First-principles data

PBEsol gives rock-salt HfN [Fm-3m] (remark: doubtful) an electron-phonon coupling constant λ of 0.721.
PBEsol predicts that ordered CdTe0.25Se0.75 [P-43m] has a transverse speed of sound in a polycrystal of 1.606 km/s and an elastic Debye temperature of 174.0 K.
PET-OMAD-S (machine-learned potential) gives zinc blende germanium carbide a volume of 11.9 Å³ per atom.
WC gives O3-lithium cobalt oxide (at 6 gigapascals) a volume of 7.8 Å³ per atom. As measured, LiCoO2 (R-3m) at ambient pressure has a volume of 8.06 Å³/atom (diffraction).
PET-OMAD-S (machine-learned potential) predicts that ordered Al0.75In0.25Sb [P-43m] has a volume of 30.3 Å³ per atom.
revPBE predicts that TaB [Cmcm] has a density of states within about 0.2 eV of the Fermi level of 0.205 states/eV per atom and a mean Fermi velocity of 6.678 10⁵ m/s.
MS2 predicts that AlBN2 [R3m] (ε_biax = +1.5% in the (0001) plane) has a calculated smallest direct gap of 4.266 eV.
r²SCAN predicts that bcc tantalum (ε_biax = +1% in the (001) plane) has a volume of 18.2 Å³ per atom. In the lab, unstrained Ta (Im-3m) shows a volume of 18.06 Å³/atom (diffraction).
PET-OMat-S (machine-learned potential) predicts that ordered Sc0.5Al0.5N [P4/nmm] (ε_biax = +2.4% in the (001) plane) has a volume of 10.5 Å³ per atom.
PBEsol predicts that Hf2NbCN2 [P-3m1] has a lowest optical phonon at the zone centre (negative if imaginary) of 120.0 cm⁻¹.
SCAN gives beta-silicon carbide (at 10 gigapascals) a volume of 9.9 Å³ per atom. Measurements on SiC (F-43m) at ambient pressure find a volume of 10.35 Å³/atom (diffraction).
PBEsol predicts that TaGeC2 [R3m] has an energy of formation of 0.36 eV per atom.
PBEsol gives Mg2Zn [Fm-3m] a density of 2.900 g/cm³, a mean distance to the nearest neighbour of 2.768 Å, a lattice constant a of 6.392 Å and a mean distance from the Zn site to its 8 nearest neighbours of 2.768 Å.
LAK gives GaScIn2N4 [I-4m2] a calculated band gap of 1.03 eV.
PBEsol predicts that YAl2N3 [P-3m1] (remark: doubtful) has a mean lattice thermal conductivity at 300 K of 8.587 W/(m K), a lattice thermal conductivity across the c axis at 300 K of 9.090 W/(m K), a lattice thermal conductivity along the c axis at 300 K of 7.581 W/(m K) and a mean lattice thermal conductivity at 300 K with a single isotope of each element of 8.588 W/(m K).
PBEsol predicts that ordered AlP0.5Sb0.5 [P-4m2] ([100] axis strained uniaxially by -1%) has a volume of 24.3 Å³ per atom.
r²SCAN gives Rb3W [Fm-3m] (remark: doubtful) a density of states within about 0.4 eV of the Fermi level of 2.300 states/eV per atom.
PET-OMAD-S (machine-learned potential) predicts that zinc-blende SiGe [F-43m] has a bulk modulus of 77 GPa.
WC gives zinc blende boron phosphide [F-43m] (ε_biax = -2.4% in the (001) plane) a hole mass (harmonic mean over directions) of 0.275 m_e.
PBEsol predicts that NbRh3 [Pm-3m] has a volume of 14.2 Å³ per atom. Measurements on it find a volume of 14.34 Å³/atom (diffraction).
GFN1-xTB (tight binding) predicts that fcc palladium ([001] axis strained uniaxially by -1.2%) has an energy relative to the unstrained cell of -0.095 meV/atom and a uniaxial stress, positive in tension of -0.185 GPa.
PET-OMAD-S+D3(BJ) (machine-learned potential) predicts that zinc aluminum selenide (ZnAl2Se4) [I-4] has an energy of formation of -0.74 eV per atom.
PBEsol gives Ta2IrCu [I4/mmm] a density of states within about 0.2 eV of the Fermi level of 0.745 states/eV per atom, a mean Fermi velocity of 4.494 10⁵ m/s, a shear modulus (Hill average) of 74.96 GPa, a Young's modulus (Hill average) of 204.1 GPa, an elastic constant C11 of 280.0 GPa and an elastic constant C12 of 237.9 GPa.
PBE gives HgMgSeTe [Pmm2] a volume of 32.0 Å³ per atom.
PBE gives NaNCO [R3m] a hole mass (harmonic mean over directions) of 2.635 m_e.
PBE0 predicts that α-magnesium hydride (uniaxial ε_[110] = +1%, ε⊥ = 0) has a calculated band gap of 5.52 eV.
PBE gives Cr3Si-type Nb3Sb (remark: doubtful) a density of states within about 0.2 eV of the Fermi level of 0.507 states/eV per atom.
r²SCAN predicts that L10 NiCu has a volume of 10.9 Å³ per atom.
HSE06@PBE predicts that β-strontium cyanamide [R-3m] (ε_biax = -1.6% in the (0001) plane) has a calculated band gap of 4.54 eV.
PBEsol gives cristobalite-type BPO4 [I-4] (at 3 GPa) (remark: doubtful) a hole mass (harmonic mean over directions) of 2.209 m_e.
SevenNet-l3i5 (machine-learned potential) gives rock salt scandium nitride [Fm-3m] (+2.25% biaxial strain parallel to (001), zero out-of-plane strain) (remark: without LO-TO splitting) a top optical phonon of 309 cm⁻¹. In the lab, ScN (Fm-3m) shows a highest zone-centre phonon of 340.7 cm⁻¹ (film, spectroscopic ellipsometry).
PBE+D3 gives NaCl-type barium sulfide a volume of 32.4 Å³ per atom. In experiments on BaS (Fm-3m), the volume is 32.58 Å³/atom (diffraction).